Calculated properties

In experiments on unstrained MgAuGa (P-62m), a = 7.368, c = 3.374 Å (296 K, X-ray diffraction). MgAuGa (space group P-62m) (biaxially strained by -2% in the (11-20) plane) was studied in r²SCAN, where its unit-cell parameter a equals 7.284 Å, its c-axis length equals 3.318 Å, its mass per unit volume equals 9.327 g/cm^3, its average nearest-neighbor distance ⟨d_NN⟩ equals 2.687 Å, its minimum distance from Mg to its nearest neighbors equals 2.780 Å and its distance from magnesium to the furthest atom in its first coordination sphere equals 3.318 Å.
Within GGA-PBEsol, Mn2CoNi5 (space group Pmmm) is found to have a unit-cell parameter a of 3.475 Å, a cell parameter along the b axis of 3.533 Å, a c-axis length of 6.952 Å, a mass per unit volume of 8.994 g/cm^3 and an average nearest-neighbor distance ⟨d_NN⟩ of 2.454 Å.
In experiments on WO3 (P6/mmm), a = 7.298, c = 3.899 Å (powder, diffraction). In experiments on WO3 (P21/c), the density is 7.16 g/cm³ (specific gravity). Within GGA-PBE, hexagonal WO3 (space group P6/mmm) is found to have a unit-cell parameter a of 7.444 Å, a c-axis length of 3.827 Å, a mass per unit volume of 6.288 g/cm^3 and an average nearest-neighbor distance ⟨d_NN⟩ of 1.915 Å.
In experiments on Si (Cmcm), a = 3.818, b = 10.692, c = 12.637 Å (powder X-ray diffraction, on the paper's own axes). In experiments on Si (Si24, Cmcm) at ambient pressure, the density is 2.163 g/cm³. open-framework Si (Si24) (at 4 GPa) was studied in GGA-PBE, where its unit-cell parameter a equals 3.791 Å, its cell parameter along the b axis equals 10.62 Å, its c-axis length equals 12.51 Å, its mass per unit volume equals 2.221 g/cm^3, its average nearest-neighbor distance ⟨d_NN⟩ equals 2.316 Å and its minimum distance from Si to its nearest neighbors equals 2.315 Å.
Within DFT-LDA, EuScAl8 (space group C2/m) (uniaxially strained by -1.5% along [010]) is found to have a unit-cell parameter a of 12.09 Å, a cell parameter along the b axis of 4.184 Å, a c-axis length of 7.890 Å, a mass per unit volume of 3.632 g/cm^3, an average nearest-neighbor distance ⟨d_NN⟩ of 2.644 Å and a minimum distance from Eu to its nearest neighbors of 3.224 Å.
Within PBE+U, CuNi2O4 (space group Fd-3m) is found to have a unit-cell parameter a of 8.282 Å.
As measured, Tm (P63/mmc) has a = 3.53, c = 5.575 Å (hcp, 293 K) and a density of 9.321 g/cm³ (293 K, printed as relative density). Within DFT-LDA, hcp Tm is found to have a unit-cell parameter a of 3.410 Å, a c-axis length of 5.601 Å, a mass per unit volume of 9.945 g/cm^3, an average nearest-neighbor distance ⟨d_NN⟩ of 3.410 Å, a minimum distance from Tm to its nearest neighbors of 3.410 Å and a distance from thulium to the furthest atom in its first coordination sphere of 3.423 Å.
Mn3Fe3Ga2 (space group Amm2) was studied in GGA-PBEsol, where its unit-cell parameter a equals 4.084 Å, its cell parameter along the b axis equals 5.059 Å, its c-axis length equals 8.832 Å, its mass per unit volume equals 8.587 g/cm^3, its average nearest-neighbor distance ⟨d_NN⟩ equals 2.452 Å and its minimum distance from Mn to its nearest neighbors equals 2.417 Å.
Na2MnFeF6 (space group P4/mbm) was studied in PBE+U, where its unit-cell parameter a equals 5.758 Å and its c-axis length equals 8.196 Å.
In the lab, CaSO4 (Cmcm) shows a = 6.995, b = 6.245, c = 6.993 Å (diffraction, on the paper's own axes). In the lab, unstrained CaSO4 (anhydrite, Cmcm) shows a density of 2.963 g/cm³ (calculated from X-ray cell). Within GGA-PBEsol, anhydrite (CaSO4) (space group Cmcm) (biaxially strained by -1.5% in the (010) plane) is found to have a unit-cell parameter a of 6.889 Å, a cell parameter along the b axis of 6.233 Å, a c-axis length of 6.898 Å, a mass per unit volume of 3.053 g/cm^3, an average nearest-neighbor distance ⟨d_NN⟩ of 1.618 Å and a minimum distance from S to its nearest neighbors of 1.482 Å.
Mo3ReTe8 (space group Pmm2) was studied in r2SCAN+rVV10, where its unit-cell parameter a equals 3.498 Å, its cell parameter along the b axis equals 14.27 Å, its c-axis length equals 6.155 Å, its mass per unit volume equals 8.078 g/cm^3 and its average nearest-neighbor distance ⟨d_NN⟩ equals 2.701 Å.
Within r²SCAN, Hf3ZrMoWN6 (space group R3) (biaxially strained by -1.2% in the (0001) plane) is found to have a unit-cell parameter a of 5.154 Å, a c-axis length of 17.46 Å, a mass per unit volume of 12.29 g/cm^3, an average nearest-neighbor distance ⟨d_NN⟩ of 2.221 Å, a minimum distance from W to its nearest neighbors of 2.189 Å and a distance from tungsten to the furthest atom in its first coordination sphere of 2.228 Å.
In experiments on unstrained MgSiO3 (enstatite (orthorhombic), Pbca), the density is 3.18 g/cm³ (293 K). LiNbO3-type MgSiO3 (biaxially strained by -2.4% in the (0001) plane) was studied in GGA-PBE, where its unit-cell parameter a equals 4.760 Å, its c-axis length equals 12.74 Å, its mass per unit volume equals 4.000 g/cm^3, its average nearest-neighbor distance ⟨d_NN⟩ equals 1.797 Å, its minimum distance from O to its nearest neighbors equals 1.753 Å and its distance from oxygen to the furthest atom in its first coordination sphere equals 2.102 Å.
When RuSb2 (Pnnm) is measured, a = 5.951, b = 6.674, c = 3.179 Å (X-ray diffraction, on the paper's own axes) and the density is 9.063 g/cm³ (loellingite, 298 K). marcasite-type RuSb2 (space group Pnnm) was studied in GGA-PBE, where its unit-cell parameter a equals 6.018 Å, its cell parameter along the b axis equals 6.743 Å, its c-axis length equals 3.224 Å, its mass per unit volume equals 8.748 g/cm^3, its average nearest-neighbor distance ⟨d_NN⟩ equals 2.649 Å and its minimum distance from Ru to its nearest neighbors equals 2.649 Å.
NbNi3 (space group Pm-3m) (at 7.5 GPa) was studied in GGA-PBEsol, where its unit-cell parameter a equals 3.596 Å, its mass per unit volume equals 9.604 g/cm^3, its average nearest-neighbor distance ⟨d_NN⟩ equals 2.543 Å and its mean distance between the nickel site and the 12 closest atoms equals 2.543 Å.
Within GGA-PBE, TiGeSi (space group P2) (at 8 GPa) is found to have a unit-cell parameter a of 4.832 Å, a cell parameter along the b axis of 8.274 Å, a c-axis length of 4.927 Å, a mass per unit volume of 5.748 g/cm^3, an average nearest-neighbor distance ⟨d_NN⟩ of 2.553 Å and a minimum distance from Si to its nearest neighbors of 2.546 Å.
Experiment gives CsGaS2 (C2/c) a = 7.388, b = 12.128, c = 5.899 Å (monoclinic KFeS2 type, chains, single crystal, 293 K, single-crystal XRD, on the paper's own axes). CsGaS2-mC16 was studied in GGA-PBE, where its unit-cell parameter a equals 7.732 Å, its cell parameter along the b axis equals 12.39 Å, its c-axis length equals 6.006 Å, its mass per unit volume equals 3.342 g/cm^3, its average nearest-neighbor distance ⟨d_NN⟩ equals 2.675 Å and its cell angle beta (conventional cell) equals 112.9 degrees.
When PbTiO3 (P4mm) is measured, a = 3.904, c = 4.152 Å (tetragonal perovskite, 300 K) and the density is 7.9 g/cm³ (single crystal). Within GGA-PBE, tetragonal PbTiO3 is found to have a unit-cell parameter a of 3.837 Å, a c-axis length of 4.767 Å, a mass per unit volume of 7.171 g/cm^3 and an average nearest-neighbor distance ⟨d_NN⟩ of 1.990 Å.
Within GGA-PBEsol, Li4Au2PbSn (space group R3m) is found to have a unit-cell parameter a of 4.604 Å, a c-axis length of 22.62 Å, a mass per unit volume of 8.970 g/cm^3 and an average nearest-neighbor distance ⟨d_NN⟩ of 2.775 Å.
ScGe2SbTe5 (space group P3m1) (biaxially strained by -0.75% in the (0001) plane) was studied in rev-vdW-DF2, where its unit-cell parameter a equals 4.183 Å, its c-axis length equals 17.18 Å, its mass per unit volume equals 6.061 g/cm^3, its average nearest-neighbor distance ⟨d_NN⟩ equals 2.923 Å, its minimum distance from Te to its nearest neighbors equals 2.879 Å and its distance from tellurium to the furthest atom in its first coordination sphere equals 3.263 Å.
Na6LiAgS4 (space group C2/m) (biaxially strained by +2% in the (010) plane) was studied in GGA-PBEsol, where its unit-cell parameter a equals 14.32 Å, its cell parameter along the b axis equals 6.671 Å, its c-axis length equals 6.509 Å, its mass per unit volume equals 2.266 g/cm^3, its average nearest-neighbor distance ⟨d_NN⟩ equals 2.564 Å and its minimum distance from Na to its nearest neighbors equals 2.754 Å.
Within GGA-PBEsol, MoNbTi2O8 (space group C2/m) (biaxially strained by -2% in the (010) plane) is found to have a unit-cell parameter a of 9.253 Å, a cell parameter along the b axis of 5.981 Å, a c-axis length of 4.628 Å, a mass per unit volume of 5.350 g/cm^3, an average nearest-neighbor distance ⟨d_NN⟩ of 1.959 Å and a minimum distance from O to its nearest neighbors of 1.956 Å.
Within PBE+D3(BJ), ordered MoS1.5Se0.5 (space group Pmm2) (biaxially strained by +1.2% in the (010) plane) is found to have a unit-cell parameter a of 3.218 Å, a cell parameter along the b axis of 12.22 Å, a c-axis length of 5.569 Å, a mass per unit volume of 5.567 g/cm^3, an average nearest-neighbor distance ⟨d_NN⟩ of 2.427 Å and a minimum distance from Mo to its nearest neighbors of 2.397 Å.
Experimentally, SnCN2H5I3 (Amm2) has a = 6.329, b = 8.955, c = 8.946 Å (340 K, diffraction, on the paper's own axes). α-SnCN2H5I3 (space group Amm2) (+3% uniaxial strain along [010]) was studied in r²SCAN, where its unit-cell parameter a equals 6.460 Å, its cell parameter along the b axis equals 9.038 Å, its c-axis length equals 8.922 Å, its mass per unit volume equals 3.471 g/cm^3, its average nearest-neighbor distance ⟨d_NN⟩ equals 1.689 Å and its minimum distance from Sn to its nearest neighbors equals 2.967 Å.